Calculated properties

[PBEsol] monoclinic BaLaSi₄ (P2/m, #10): V/N = 23 Å3/atom
[LDA] tetragonal TlAlF₄ (P4/mmm, #123), +1.5% [001] uniaxial strain: V/N = 13 Å3/atom; vs experimental value: unstrained TlAlF4 (P4/mmm): volume 14.36 Å³/atom (diffraction)